{"formula": "MgV2O6 (magnesium metavanadate)", "sg": "Amm2", "case": "point defect P_{O} (1-fold site), 1 in 24", "xc": "DFT-LDA", "calculated widest gap near the Fermi level [eV]": 0.641, "calculated gap between filled and empty levels [eV]": 0.037}
{"formula": "SnHfGe2O8", "sg": "I-4", "case": "neutral point defect H_{i}, 24-atom cell", "xc": "revPBE", "calculated widest gap near the Fermi level [eV]": 1.641, "calculated gap between filled and empty levels [eV]": 0.000}
{"formula": "argutite (germanium dioxide)", "observed": "band gap = 4.6 eV (rutile, single crystal, spectroscopic ellipsometry)", "xc": "MS2", "calculated widest gap near the Fermi level [eV]": 1.893, "calculated gap between filled and empty levels [eV]": 1.893}
{"formula": "ordered Cd0.5Zn0.5S", "sg": "P3m1", "case": "point defect Ag_{Cd}, 1 in 9", "xc": "r2SCAN+D3(BJ)", "remark": "doubtful: the moment doesn't fit the electron count, so bands are partly filled on this k-mesh", "calculated widest gap near the Fermi level [eV]": 1.682, "calculated gap between filled and empty levels [eV]": 0.000}
{"formula": "CdZn2S3", "sg": "P3m1", "case": "Sb substituting for Cd, 1 in 4", "xc": "GGA-PBEsol", "remark": "doubtful: the moment doesn't fit the electron count, so bands are partly filled on this k-mesh", "calculated widest gap near the Fermi level [eV]": 1.237, "calculated gap between filled and empty levels [eV]": 0.000}
{"formula": "Bi2Al4O9", "sg": "Pbam", "case": "neutral O vacancy (site 3 of 4), 30-atom cell", "xc": "GGA-PBE", "calculated widest gap near the Fermi level [eV]": 1.540, "calculated gap between filled and empty levels [eV]": 1.540}
{"formula": "In2GaAl2P5", "sg": "Cm", "xc": "HSE06@PBE", "calculated widest gap near the Fermi level [eV]": 2.203, "calculated gap between filled and empty levels [eV]": 2.203}
{"formula": "PbSnO3", "sg": "Cmcm", "case": "neutral Pb-on-Sn antisite, 30-atom cell", "observed": "undoped PbSnO3 (Fd-3m): band gap = 2.8 eV (powder, UV-vis diffuse reflectance)", "xc": "r2SCAN+rVV10", "calculated widest gap near the Fermi level [eV]": 2.007, "calculated gap between filled and empty levels [eV]": 2.007}
{"formula": "MgZnO2", "sg": "P3m1", "case": "neutral O vacancy (next to 3 Mg and 1 Zn), 36-atom cell", "observed": "MgZnO2 (alloy, P63mc): band gap = 4.5 eV (film)", "xc": "GGA-PBE", "calculated widest gap near the Fermi level [eV]": 1.674, "calculated gap between filled and empty levels [eV]": 1.674}
{"formula": "Ga4AlAs5", "sg": "R3m", "observed": "Al0.2Ga0.8As (alloy, F-43m): band gap = 1.76 eV (film, low temperature, -400 mV bias, photocurrent onset)", "xc": "PBEsol0", "calculated widest gap near the Fermi level [eV]": 2.031, "calculated gap between filled and empty levels [eV]": 2.031}
{"formula": "ordered AlP0.5As0.5", "sg": "P-4m2", "case": "neutral point defect As_{Al}, 32-atom cell", "xc": "WC", "calculated widest gap near the Fermi level [eV]": 0.415, "calculated gap between filled and empty levels [eV]": 0.136}
{"formula": "ordered Hf0.5Zr0.5O2", "sg": "P-4m2", "case": "point defect Bi_{Zr}, 1 in 4", "xc": "rev-vdW-DF2", "calculated widest gap near the Fermi level [eV]": 3.327, "calculated gap between filled and empty levels [eV]": 0.162}
{"formula": "CaMgO2", "sg": "R-3m", "xc": "HSE06 hybrid DFT", "calculated widest gap near the Fermi level [eV]": 6.078, "calculated gap between filled and empty levels [eV]": 6.078}
{"formula": "stishovite (SiO2)", "sg": "P42/mnm", "case": "Bi substituting for Si, 1 in 8", "observed": "undoped SiO2 (P42/mnm): optical gap = 8.75 eV (single crystal, 290 K, optical absorption threshold)", "xc": "GGA-PBEsol", "calculated widest gap near the Fermi level [eV]": 2.080, "calculated gap between filled and empty levels [eV]": 0.000}
{"formula": "ordered GeS0.25Se0.5Te0.25", "sg": "Pm", "case": "neutral point defect Te_{S}, 32-atom cell", "xc": "PBE0@PBE", "calculated widest gap near the Fermi level [eV]": 1.353, "calculated gap between filled and empty levels [eV]": 1.353}
{"formula": "ordered InP0.5As0.5", "sg": "I-42d", "xc": "HSE06@PBE", "calculated widest gap near the Fermi level [eV]": 0.762, "calculated gap between filled and empty levels [eV]": 0.762}